According to rev-vdW-DF2, PtZrSnSe6 (P312) has a volume of 25.4 Å³/atom.
At the PET-OMAD-S (machine-learned potential) level, LiF2H (R-3m) shows a volume of 8.5 Å³/atom.
When C18H10Cl2O2S2 (P-1) is measured, the volume is 11.20 Å³/atom (130 K, diffraction). According to rVV10, C18H10Cl2O2S2 (P-1, #2) has a volume of 10.9 Å³/atom.
At the HSE level, Cs2NaNF6 (Fm-3m) shows a volume of 16.0 Å³/atom.
According to GGA-PBEsol, SrCa3Po4 (Pm-3m, #221) (+1% isotropic strain within the (110) plane) has a volume of 35.4 Å³/atom.
At the PET-OMat-S (machine-learned potential) level, MgZn7S4Se4 (P3m1, #156) shows a volume of 22.3 Å³/atom.
According to rMS-RPBEl, Pd2CuSn (P4/mmm, #123) has a volume of 15.3 Å³/atom.
At the PET-OMat-S (machine-learned potential) level, CaAuGa3 (I4mm, #107) shows a volume of 20.6 Å³/atom.
According to GGA-PBEsol, MgCdTe2 (R3m, #160) has a volume of 33.8 Å³/atom.
According to LDA, FePdS2 (P-6m2, #187) (at p = 16 GPa) has a volume of 12.9 Å³/atom.
At the HSE level, UFeS3 (Cmcm, #63) (remark: doubtful: it relaxed to a cell whose proportions differ from the given one's by over 8%) shows a volume of 19.5 Å³/atom.
At the SG4 level, BaScGeF (P4/nmm, #129) shows a volume of 24.5 Å³/atom.